First-principles data

r²SCAN+rVV10 predicts that SrTeSe3 in P212121 has a theoretical electronic band gap of 0.8 eV.

DD-r²SCANH with spin-orbit coupling gives defect chalcopyrite Al₂CdSe₄ a theoretical electronic band gap of 3.5 eV. When it is measured, the band gap is 3.07 eV (single crystal, 85 K, transmittance and reflectance).